Task: estimate the r²SCAN result for trigonal Pb₆SeS₂Te₃ (P31m, #157).
Answer: calculated band gap 1.33 eV

Q: What does RPBE give for gamma-MoC (P-6m2) (at 3 GPa)?
A: The calculated band gap is 0.00 eV.
Experiment gives MoC (NaCl type, Fm-3m) at ambient pressure a band gap of 0 eV (a metal, no gap).

Task: estimate the HSE06 result for tetragonal NbTaK₂O₆ (P4/mmm, #123) (+1.2% uniaxial strain along [001]).
Answer: calculated band gap 2.76 eV
Measurements on unstrained KTa0.5Nb0.5O3 (alloy) find a band gap of 3.6 eV.

Q: What does SCAN give for rhombohedral LiHTaNbO₆ (R3, #146)?
A: The calculated band gap is 3.31 eV.

Q: What does HSE06@PBE give for rhombohedral GaInS₃ (R32, #155) (+1.6% biaxial strain in the (0001) plane, other dimensions held)?
A: The calculated band gap is 1.06 eV.
Experiment gives unstrained GaInS3 (P61) a band gap of 2.73 eV (imaging spectroscopic ellipsometry).

Task: estimate the PBE+D3(BJ) result for HfZrS4 (P-3m1) (at 2 GPa).
Answer: calculated band gap 0.47 eV

Q: What does AM05 give for Zr2Ti3N5 (R-3m) (-0.5% biaxial strain in the (0001) plane)?
A: The calculated band gap is 0.00 eV.

Task: estimate the HSE03 result for Y2ScAlN4 (P2/m) (at 6 GPa).
Answer: calculated band gap 0.99 eV